First-principles data

C10H10Cl2CdN6O2 in P-1 was studied in DFT (LDA), where its computed bandgap equals 2.34 eV. Within DFT-r2SCAN, CuRuSc2 in Fm-3m is found to have a mass per unit volume of 6.358 g/cc, an average nearest-neighbour interatomic distance of 2.784 Å, a lattice parameter a of 6.431 Å and an avg. NN distance at the Cu site (8 neighbors) of 2.784 Å. As measured, SrO (Fm-3m) has a volume of 17.18 Å³/atom (diffraction). SrO in Pm-3m was studied in r²SCANh, where its mean atomic volume equals 14.9 Å³ per atom. Within WC, silicon pyrophosphate in P6_3/m (-1% biaxial strain in the (0001) plane) is found to have an average electron effective mass of 0.68 mₑ. Within DFT-r2SCAN, TiZrK2O6 in Cm (remark: doubtful) is found to have a hole effective mass (harmonic mean over directions) of 4.693 mₑ. In experiments on C14H8S2 (P21/c), the optical gap is 3.25 eV (powder, absorption edge in diffuse reflectance). Within DFT (LDA), C14H8S2 in P2_1/c is found to have a computed bandgap of 2.55 eV. PdFeCaSi2 in I-4m2 was studied in PET-OMat-S (machine-learned potential) (remark: without LO-TO splitting), where its maximum zone-center phonon frequency (no LO-TO splitting) equals 373 cm⁻¹. C11H15AgCl2N2O2 in P1 was studied in PBEsol0, where its computed minimum direct band gap equals 2.354 eV. Within DFT-r2SCAN, AlCsAsH in P3m1 (+1.6% biaxial strain in the (0001) plane) is found to have an average electron effective mass of 0.19 mₑ. VCa2O4 in I-42d (spins ferromagnetic) was studied in SCAN+rVV10, where its energy at which optical absorption first reaches 10 per micrometre equals 4.362 eV, its reflectivity at 589 nm equals 11.29 %, its real part of the complex refractive index at 589 nm equals 2.007, its extinction coefficient k at 589 nm equals 0.088, its real part of the complex refractive index at 193 nm equals 1.942 and its extinction coefficient k at 193 nm equals 0.986. SnGa4Ca5 in P4/mmm was studied in DFT-HSE06, where its mean atomic volume equals 25.6 Å³ per atom. Nb4Hf3N7 in C2/m was studied in DFT-r2SCAN, where its enthalpy of formation equals -1.52 eV/atom. Within PET-OMat-S+D3(BJ) (machine-learned potential), KRbBrI in P4/mmm (-0.8% biaxial strain in the (110) plane) is found to have an elastic strain energy of 0.606 meV atom⁻¹ and a mean biaxial stress (tension positive) of -0.298 GPa. As measured, TiNi (Pm-3m) has a formation enthalpy of -15.9 kcal/mol (CsCl type, 298 K). Within DFT-HSE06, B2 TiNi in Pm-3m is found to have an enthalpy of formation of -0.27 eV/atom. CoPd2K2S4 in Fmmm (spins alternating (100) planes) was studied in DFT-PBEsol (remark: doubtful: the gap is so narrow that the bands may be crossed or inverted), where its computed bandgap equals 0.13 eV. Within mBJ, In4SiO8 in C2/m (at 4 GPa) (remark: doubtful) is found to have a hole effective mass (harmonic mean over directions) of 6.223 mₑ. C4H9N7 in P2_1/m (at 6 GPa) was studied in rVV10, where its computed bandgap equals 4.17 eV. Within DFT (LDA), NaScSe2 in P3m1 (on the lattice of CuScSe2) (remark: doubtful) is found to have an average electron effective mass of 0.97 mₑ. ZrCoSi in Pnma (-3% biaxial strain in the (100) plane) was studied in DFT-HSE06, where its mean atomic volume equals 13.9 Å³ per atom. Within DFT-r2SCAN, Mn6FeInO2 in Fm-3m (-1.2% biaxial strain in the (001) plane) is found to have a net magnetization of 2.47 Bohr magnetons per atom. Within PBEsol+SOC, Pd5Co in R32 (at 12 GPa) is found to have an average DOS within approximately ±0.2 eV of the Fermi level of 1.304 states/eV per atom, a maximum local spin moment of 2.107 Bohr magnetons and a largest magnitude of the atomic orbital moment μL of 0.111 Bohr magnetons. Pd4Sr2As3Sb in P-4m2 was studied in DFT-PBEsol, where its mean atomic volume equals 20.3 Å³ per atom. As measured, unstrained SnAu5 (R32) has a volume of 17.88 Å³/atom (diffraction). zeta′-SnAu5 (-1.5% biaxial strain in the (11-20) plane) was studied in DFT-r2SCAN, where its mean atomic volume equals 18.3 Å³ per atom. HgCdGe2P3As in P1 was studied in r²SCAN+rVV10, where its energy at which optical absorption first reaches 10 per micrometre equals 1.698 eV, its reflectivity at 589 nm equals 43.36 %, its real part of the complex refractive index at 589 nm equals 4.258, its extinction coefficient k at 589 nm equals 1.558, its real part of the complex refractive index at 193 nm equals 1.454 and its extinction coefficient k at 193 nm equals 2.354.